First-principles data

crystal, symmetry, method, remark, formation energy per atom [eV/atom], observed
Cd2MgWO6, "P21/c, No. 14", TPSS, doubtful: it includes the strain energy of another functional's geometry, -1.86, -
KAgMnCl6, P312, DFT (PBEsol), -, -1.06, -
C8H7SbS2, "P21, No. 4", rVV10, -, 0.11, -
La3Se4, "R-3m, No. 166", rVV10, -, -1.89, La3Se4 (I-43d): formation enthalpy = -1340 kJ/mol (298 K)
NbSnSi6C4Ge4, "Amm2, No. 38", DFT (PBEsol), -, 0.30, -
PbB2F8, "P-3m1, No. 164", DFT-LDA, doubtful: it includes the strain energy of another functional's geometry, -2.92, -
Ba4SSe3, R-3m, MS-PBEl, -, -2.18, -
Mo5CrN6, "C2/m, No. 12", PET-OMat-S (machine-learned potential), -, -0.27, -